Within WC, a neutral Ca-on-In antisite (Ca(In)) in In2Ni2Ca in I4/mmm (25-atom cell) is found to have a density of states within about 0.4 eV of the Fermi level of 0.629 states/eV per atom.
Within HSE, a Pb-for-In substitution (Pb(In)) in ordered Mg2.5Zn0.5In in C2/m (1 in 8) is found to have a density of states within about 0.4 eV of the Fermi level of 0.333 states/eV per atom.
A neutral Cu-on-Pd antisite (Cu(Pd)) (site 1 of 2) in GaCuPd6 in P4/mmm (32-atom cell) was studied in GGA-PBEsol, where its density of states within about 0.4 eV of the Fermi level equals 0.874 states/eV per atom.
Ga2Pt2ScCa in P-3m1 was studied in LDA, where its density of states within about 0.4 eV of the Fermi level equals 0.588 states/eV per atom.
Mo substituting for Y (site 2 of 2) in YSi3 in I4/mmm (25% Mo) was studied in vdW-DF-cx, where its density of states within about 0.4 eV of the Fermi level equals 0.408 states/eV per atom.
A neutral Co-on-La antisite (Co(La)) in CoRh2LaB in P4/mmm (30-atom cell) was studied in vdW-DF-cx, where its density of states within about 0.4 eV of the Fermi level equals 0.722 states/eV per atom, its spin polarisation near the Fermi level equals -55.53 %, its net spin moment of the cell equals 8.72 μB and its largest spin moment on one atom equals 2.252 μB.
A Hf-for-Zr substitution (Hf(Zr)) in Al6MoZr in P4/mmm (1 in 4) was studied in r²SCAN+SOC, where its density of states within about 0.4 eV of the Fermi level equals 0.330 states/eV per atom.
Within LDA (VWN)+SOC, Cd3Ni in Pm-3m is found to have a density of states within about 0.4 eV of the Fermi level of 0.449 states/eV per atom.
Zn2Pt4Sc7Zr in R-3m (far pair) was studied in BEEF-vdW, where its density of states within about 0.4 eV of the Fermi level equals 0.830 states/eV per atom.
An Al-for-B substitution (Al(B)) (site 1 of 3) in MoW2NbB4 in Amm2 (1 in 12) was studied in GGA-PBEsol, where its density of states within about 0.4 eV of the Fermi level equals 0.391 states/eV per atom.
Within rev-vdW-DF2, a neutral vacant Ta site (Va(Ta)) (site 2 of 2) in Nb4Ta2C3 in Cm (27-atom cell) is found to have a density of states within about 0.4 eV of the Fermi level of 0.530 states/eV per atom.
A Rh-for-Pd substitution (Rh(Pd)) in B2 CuPd in Pm-3m (1 in 16) was studied in r²SCAN (remark: doubtful: the average over energy may be far from the value at the Fermi level itself, and can even change the other way), where its density of states within about 0.4 eV of the Fermi level equals 1.057 states/eV per atom.
Within HISS, Zn8Mg3Ca in Cm is found to have a density of states within about 0.4 eV of the Fermi level of 0.250 states/eV per atom.
A neutral vacant Mg site (Va(Mg)) in Ni4YMg in F-43m (24-atom cell) was studied in r²SCAN+rVV10, where its density of states within about 0.4 eV of the Fermi level equals 0.827 states/eV per atom.
A Pb-for-Pd substitution (Pb(Pd)) (site 2 of 2) in TiAl3-type InPd3 (1 in 24) was studied in GGA-PBEsol, where its density of states within about 0.4 eV of the Fermi level equals 0.477 states/eV per atom.
Within GGA-PBEsol, a neutral Cu-on-Ir antisite (Cu(Ir)) in Al6Cu2IrRu3 in P4mm (48-atom cell) is found to have a density of states within about 0.4 eV of the Fermi level of 0.444 states/eV per atom.
S substituting for Te (site 1 of 3) in Sc4SiTe3 in P2/c (1 in 12) was studied in HSE12, where its density of states within about 0.4 eV of the Fermi level equals 0.323 states/eV per atom.
A neutral vacant As site (Va(As)) in Rh6SrGeAs3 in P-6m2 (33-atom cell) was studied in GGA-PBEsol, where its density of states within about 0.4 eV of the Fermi level equals 0.480 states/eV per atom.
In the lab, CuCr2O4 (Fddd) shows an ordered moment of 2.61 μB (for Cr, 2 K, neutron powder diffraction). Within SOGGA, CuCr2O4 in Fd-3m is found to have a density of states within about 0.4 eV of the Fermi level of 0.561 states/eV per atom, a spin polarisation near the Fermi level of 98.29 % and a largest spin moment on one atom of 2.591 μB.
A neutral Sn-on-Br antisite in La5Sn3Br in P63/mcm (36-atom cell) was studied in GGA-PBEsol, where its density of states within about 0.4 eV of the Fermi level equals 0.934 states/eV per atom.
Within HSE, a Mg-for-Zn substitution (Mg(Zn)) (6-fold site) in Zn2Ca in P6_3/mmc (1 in 24) is found to have a density of states within about 0.4 eV of the Fermi level of 0.399 states/eV per atom.
Within r²SCAN+rVV10, CoIrRu in I4mm is found to have a density of states within about 0.4 eV of the Fermi level of 1.069 states/eV per atom, a spin polarisation near the Fermi level of -14.52 % and a largest spin moment on one atom of 1.745 μB.
Al2RhRu in Fm-3m was studied in optB88-vdW (remark: doubtful), where its density of states within about 0.4 eV of the Fermi level equals 0.385 states/eV per atom.
A neutral vacant Te site (Va(Te)) (next to 6 In) in ordered In0.5Ga0.5S0.25Te0.75 in R3m (32-atom cell) was studied in HSE, where its density of states within about 0.4 eV of the Fermi level equals 0.288 states/eV per atom.